Simulation summary

InBi in Fm-3m by r2SCAN → density of states within about 0.2 eV of the Fermi level 0.620 states/eV per atom, mean Fermi velocity 10.92 10⁵ m/s
rock-salt tantalum carbide by r2SCAN → density of states within about 0.2 eV of the Fermi level 0.300 states/eV per atom, mean Fermi velocity 10.03 10⁵ m/s
GeVCSn in R3m by LDA → density of states within about 0.2 eV of the Fermi level 0.604 states/eV per atom, mean Fermi velocity 5.060 10⁵ m/s
Ir-Cu-Cd-Al compound IrCuCd4Al2 in R3m by PBE → density of states within about 0.2 eV of the Fermi level 0.375 states/eV per atom
ScIn2P2Bi in P-6m2 by LDA → density of states within about 0.2 eV of the Fermi level 0.607 states/eV per atom
PbSi3C2Ge2 in Cmm2, -3% uniaxial strain along [001], other dimensions held by PBE → density of states within about 0.2 eV of the Fermi level 0.307 states/eV per atom, energy relative to the unstrained cell 6.006 meV/atom, uniaxial stress, positive in tension -3.793 GPa
γ-TiCu in P4/nmm by r2SCAN → density of states within about 0.2 eV of the Fermi level 0.566 states/eV per atom, mean Fermi velocity 4.012 10⁵ m/s
WVS4 (tungsten vanadium sulfide) in P-6m2 by PBE+D3(BJ) → density of states within about 0.2 eV of the Fermi level 0.306 states/eV per atom, spin polarisation near the Fermi level -38.27 %, largest spin moment on one atom 0.621 μB
Nb-Co compound NbCo2 in Fd-3m, constrained to the MoCo2 lattice by r2SCAN → density of states within about 0.2 eV of the Fermi level 0.742 states/eV per atom, spin polarisation near the Fermi level 13.13 %, largest spin moment on one atom 1.517 μB
cobalt in Fm-3m by PBEsol → density of states within about 0.2 eV of the Fermi level 1.121 states/eV per atom, mean Fermi velocity 3.856 10⁵ m/s, spin polarisation near the Fermi level -73.17 %, largest spin moment on one atom 1.690 μB; vs lab value: Co (cubic close-packed (fcc), nanocrystalline, Fm-3m): ordered moment = 1.8 μB (film, 21.6 nm, for Co, 300 K, SQUID magnetometry)
Co-Ag compound CoAg in P-6m2 by r2SCAN → density of states within about 0.2 eV of the Fermi level 0.488 states/eV per atom, mean Fermi velocity 5.628 10⁵ m/s, spin polarisation near the Fermi level -48.66 %, largest spin moment on one atom 1.922 μB
Pt-Ni-Au-Zn compound PtNi3AuZn3 in P-4m2, (100) in-plane biaxial strain of -0.8% by LDA (remark: doubtful: the average over energy may be far from the value at the Fermi level itself, and can even change the other way) → density of states within about 0.2 eV of the Fermi level 0.665 states/eV per atom
NiCu2Al3 in Fmm2, on the lattice of IrCu2Al3 by PBEsol → density of states within about 0.2 eV of the Fermi level 0.431 states/eV per atom
W-Mo compound WMo5 in P4/mmm by PBEsol (remark: doubtful) → density of states within about 0.2 eV of the Fermi level 0.554 states/eV per atom
CuZr in Pm-3m, +1% biaxial strain in the (111) plane by LDA+SOC (remark: doubtful: the average over energy may be far from the value at the Fermi level itself, and can even change the other way) → density of states within about 0.2 eV of the Fermi level 1.370 states/eV per atom
Zr3SiO4 in Imm2 by PBE → density of states within about 0.2 eV of the Fermi level 0.389 states/eV per atom